* Ge3Si [C2/m, no. 12], +3% uniaxial strain along [001], other dimensions held: LDA ⟨dNN⟩ 2.415 Å, shortest Si nearest-neighbour distance 2.386 Å, longest Si bond length in the first coordination shell 2.444 Å
* Zn2PBr, free-standing 2D crystal: PBE (remark: doubtful) conduction band minimum below the vacuum level 3.55 eV
* Ru5Ir [R32, no. 155], -2% uniaxial strain along [11-20]: r²SCAN N(E) within ~0.2 eV of EF 0.808 states/eV per atom, strain energy 9.531 meV/atom, σ (uniaxial, tension positive) -11.12 GPa
* Ga8P5As3 [Pm, no. 6], +1.5% biaxial strain in the (100) plane: revPBE strain energy 4.606 meV/atom, mean biaxial stress (tension positive) 2.160 GPa
* trirutile ZnTa2O6: PBEsol mean atomic volume 11.4 Å³/atom; vs experiment: ZnTa2O6 (Pbcn): volume = 11.32 Å³/atom (diffraction)
* HfZr2TiO8 [I-42m]: optB88-vdW (remark: doubtful: it includes the strain energy of another functional's geometry) formation enthalpy -3.69 eV per atom
* Cd4TeSe3 [P-43m]: HSE06 computed bandgap energy 1.45 eV
* Zn2BVO6 [R3, no. 146]: PBEsol computed smallest valence-to-conduction band gap at the same k-point 2.661 eV
* MgSbF5 [P21/c], +1.6% biaxial strain in the (010) plane, other dimensions held: PBE ⟨dNN⟩ 2.013 Å, shortest Sb nearest-neighbour distance 2.023 Å, longest Sb bond length in the first coordination shell 2.351 Å
* ScInN2 [P3m1, no. 156]: PET-OMat-S (machine-learned potential) (remark: without LO-TO splitting) maximum zone-center phonon frequency (no LO-TO splitting) 556 cm^-1
* ZnGeN2 [R3m, no. 160]: MACE-MPA-0 (machine-learned potential) (remark: without LO-TO splitting) maximum zone-center phonon frequency (no LO-TO splitting) 712 cm^-1; vs experiment: ZnGeN2 (Pna21): highest zone-centre phonon = 785.9 cm⁻¹ (single crystal, polarized micro-Raman)
* Ge4SSe2Te [Pm, no. 6], +1% biaxial strain in the (001) plane: LDA me* 0.22 m₀
* 6H-SiC, +1% uniaxial strain along [11-20], other dimensions held: MEAM (force field) strain energy 1.386 meV/atom, σ (uniaxial, tension positive) 4.252 GPa
* Ba2CuTlO5 [P4/mmm]: PBE formation enthalpy -1.47 eV per atom
* anticotunnite Cs2Se, started as Pnma: r²SCAN formation enthalpy -1.28 eV per atom
* Cu4O2SeS [P2, no. 3]: PBEsol shortest S nearest-neighbour distance 2.269 Å, longest S bond length in the first coordination shell 2.276 Å
* HgZnO2 [P3m1, no. 156]: PBE formation enthalpy -0.76 eV per atom
* TiVCd [I4mm, no. 107]: AM05 (remark: doubtful: it includes the strain energy of another functional's geometry) formation enthalpy 0.11 eV per atom
* PdNi5Al6 [C2/m, no. 12], -0.75% biaxial strain in the (010) plane: PBEsol cell length a 8.152 Å, unit-cell edge length b 5.847 Å, lattice parameter c 6.423 Å, ρ_calc 6.418 g/cm^3, ⟨dNN⟩ 2.478 Å, shortest Ni nearest-neighbour distance 2.467 Å
* RuBi2 [Pnnm, no. 58]: r²SCAN bulk modulus K 103 GPa
* γ-MoC: LDA formation enthalpy -0.23 eV per atom; vs experiment: formation enthalpy = -8.4 kJ/mol (simple hexagonal, 298 K)
* C15 CaAl2 [Fd-3m, no. 227]: PBEsol N(E) within ~0.2 eV of EF 0.459 states/eV per atom
* NiCu4 [C2/m, no. 12], -1.5% biaxial strain in the (001) plane: WC computed bandgap energy 0.00 eV; vs experiment: unstrained Cu0.8Ni0.2 (alloy): band gap = 0 eV (metallic, no gap)
* CaPt5 [P6/mmm, no. 191]: PBEsol mean atomic volume 17.8 Å³/atom